Crystal; Symmetry; Case; Method; Remark; Static dielectric constant ε0; experiment
TaIrSi; No. 216; -; DFT (PBEsol); -; 25; -
hexagonal Ga₂S₃; -; -1% equibiaxial strain in (0001); DFT (r2SCAN); -; 9; unstrained Ga2S3 (γ, F-43m): static permittivity 7.5 (298 K, infrared reflectivity)
SrClBr; R-3m; +0.5% biaxial strain in the (11-20) plane; DFT (PBEsol); -; 8; -
MgAs₂; No. 98; -; DFT (PBEsol); doubtful; 16; -
Rb2SBr6; Fm-3m; -; DFT (PBEsol); -; 10; -
MgCd₄Te₅; No. 119; -; DFT (r2SCAN); -; 10; -
CsTiO₆I; No. 149; -; DFT (PBEsol); -; 10; -
CdZn₂Te₃; No. 9; -0.75% equibiaxial strain in (001); DFT (PBEsol); doubtful; 12; -
Ga2Al2BP5; R3m; +1.5% biaxial strain in the (10-10) plane, other dimensions held; DFT (PBEsol); doubtful; 12; -
Zr₂Pt₂PbSn; No. 160; -; DFT (PBEsol); doubtful; 22; -
Mg₂SnS₃; No. 164; -; DFT (PBEsol); -; 36; -
MgCd₃S₂Se₂; No. 6; -; DFT (r2SCAN); -; 9; -
MgZn₄Te₄Se; No. 82; -; DFT (r2SCAN); -; 10; -
SrCu2SiS4; I-42m; +2.4% biaxial strain in the (001) plane; DFT (PBEsol); doubtful; 12; -
BaSr2Zn3O6; C2; -; DFT (r2SCAN); -; 12; -
K₃Na₃O₂S; No. 8; -; DFT (r2SCAN); -; 7; -
KRb₃Pd₂O₄; No. 8; -; DFT (PBEsol); -; 10; -
SrGaScS₄; No. 125; -; DFT (PBEsol); -; 11; -
Cs₂AlH₅; No. 123; -; DFT (r2SCAN); -; 19; -
Sc₂YAl₂N₅; No. 160; -; r2SCAN+D3(BJ); -; 40; -
RbNCO; No. 160; -; DFT (PBEsol); -; 4; -
Al₃BN₄; No. 215; +1% biaxial (110) strain at constant perpendicular cell length; DFT (PBEsol); -; 10; -
spinel CdAl₂O₄; -; +3% [110]/[001] shear strain; DFT (r2SCAN); -; 9; -
InAl₃P₂As₂; No. 160; +2% equibiaxial strain in (0001); DFT (r2SCAN); -; 11; -
CsCl₂; No. 139; -; DFT (r2SCAN); -; 9; -
BaZrO₃; No. 140; +1.5% [110]/[001] shear strain; DFT (r2SCAN); -; 52; unstrained BaZrO3 (cubic perovskite, Pm-3m): static permittivity 36 (ceramic, 300 K, dielectric spectroscopy)
Y₂Si₂O₇; No. 11; -; r2SCAN+D3(BJ)-ATM; -; 9; -
Sr₂HFCl₂; No. 115; -; DFT (r2SCAN); -; 8; -
Mg3Zn3S5Se; P3m1; -; DFT (PBEsol); -; 8; -
BeGaAlSe₄; No. 82; -; r2SCAN+D3(BJ); -; 9; -
10H-ZnS; No. 186; +1.5% equibiaxial strain in (11-20); DFT (r2SCAN); -; 9; unstrained ZnS (β, F-43m): static permittivity 8.3
KCN; No. 62; -; r2SCAN+D4; -; 3; KCN (Fm-3m): static permittivity 6.15 (298 K, at 2 MHz)